Simulation summary

Rb2In2(Te4O10)(TeO3)2 (P-1) was studied in PBE+D3, where its lattice constant a equals 5.803 Å, its lattice constant b equals 7.613 Å, its lattice constant c equals 11.168 Å, its cell angle α equals 79.69 degrees, its cell angle β equals 89.45 degrees and its cell angle γ equals 69.88 degrees.
Within SCAN, scheelite-type CaMoO4 (I41/a) is found to have a lattice constant a of 5.211 Å and a lattice constant c of 11.336 Å. In experiments on it, a = 5.24, c = 11.46 Å (H0_4).
Within vdW-DF3-opt2, rhombohedral bismuth triiodide is found to have a lattice constant a of 7.530 Å and a lattice constant c of 20.615 Å. In experiments on BiI3 (R-3), a = 7.525, c = 20.72 Å (rhombohedral layered, hexagonal setting, X-ray diffraction).
CeIn5Rh (P4/mmm, No. 123) was studied in HSEsol, where its lattice constant a equals 4.622 Å and its lattice constant c equals 7.495 Å. In the lab, it shows a = 4.652, c = 7.544 Å (single crystal, single-crystal X-ray diffraction).
Within vdW-DF3-opt2, GdScO3 (Pnma) is found to have a lattice constant a of 5.748 Å, a lattice constant b of 7.928 Å and a lattice constant c of 5.473 Å. As measured, it has a = 5.481, c = 7.929 Å (orthorhombic perovskite, Pbnm setting, on the paper's own axes).
chalcopyrite cadmium germanium arsenide was studied in optB88-vdW, where its lattice constant a equals 6.038 Å and its lattice constant c equals 11.433 Å. As measured, it has a = 5.942 Å (chalcopyrite, X-ray diffraction).
α-Zr (P63/mmc) was studied in MS2, where its lattice constant a equals 3.229 Å and its lattice constant c equals 5.144 Å. Experimentally, it has a = 3.23 Å (hexagonal).
delafossite copper aluminum oxide (R-3m, No. 166) was studied in r2SCAN+D4, where its lattice constant a equals 2.835 Å and its lattice constant c equals 16.914 Å. Experimentally, CuAlO2 (R-3m) has a = 2.86 Å (delafossite).